Simulation summary

[r²SCAN] BaGeWO6 [P-31c, #163]: dE_g/dP = 2.7 meV/GPa, calculated volumetric deformation potential of the energy gap = -0.25 eV, calculated direct-gap volume deformation potential aV = -0.25 eV, bulk modulus −V(∂P/∂V) = 94.8 GPa
[r²SCAN] BaNbF6 [C2/m]: dE_g/dP = -6.1 meV/GPa, calculated volumetric deformation potential of the energy gap = 0.34 eV, calculated direct-gap volume deformation potential aV = 0.30 eV, volume dependence of the magnetic moment, ∂ln m/∂ln V = 0.02, bulk modulus −V(∂P/∂V) = 56.2 GPa
[r²SCAN+rVV10] AuK3Se2 [R-3c, #167]: dE_g/dP = 123 meV/GPa, calculated volumetric deformation potential of the energy gap = -2.55 eV, calculated direct-gap volume deformation potential aV = -2.30 eV, bulk modulus −V(∂P/∂V) = 20.7 GPa
[r²SCAN] Cu4CdZnSn2S8 [P-42m]: dE_g/dP = 39.8 meV/GPa, calculated volumetric deformation potential of the energy gap = -2.96 eV, bulk modulus −V(∂P/∂V) = 74.4 GPa
[r²SCAN] ScRb2Si4O10F [I4/m, #87]: dE_g/dP = 47.1 meV/GPa, calculated volumetric deformation potential of the energy gap = -3.76 eV, calculated direct-gap volume deformation potential aV = -4.05 eV, bulk modulus −V(∂P/∂V) = 79.9 GPa
[r²SCAN+rVV10] C12H36AgBiI12N4 [P-1, #2]: dE_g/dP = -153 meV/GPa, calculated volumetric deformation potential of the energy gap = 2.09 eV, calculated direct-gap volume deformation potential aV = 2.09 eV, bulk modulus −V(∂P/∂V) = 13.6 GPa
[r²SCAN] BaV2O6 (barium metavanadate) [C222, #21]: dE_g/dP = -16.6 meV/GPa, calculated volumetric deformation potential of the energy gap = 0.93 eV, calculated direct-gap volume deformation potential aV = 0.67 eV, bulk modulus −V(∂P/∂V) = 56.0 GPa [measured: bulk modulus = 50 GPa (powder X-ray diffraction in a diamond anvil cell below 4 GPa)]
[r²SCAN] MnZn4Se5 [Cm, #8]: dE_g/dP = 59.5 meV/GPa, calculated volumetric deformation potential of the energy gap = -3.72 eV, calculated direct-gap volume deformation potential aV = -3.72 eV, volume dependence of the magnetic moment, ∂ln m/∂ln V = 0.11, bulk modulus −V(∂P/∂V) = 62.5 GPa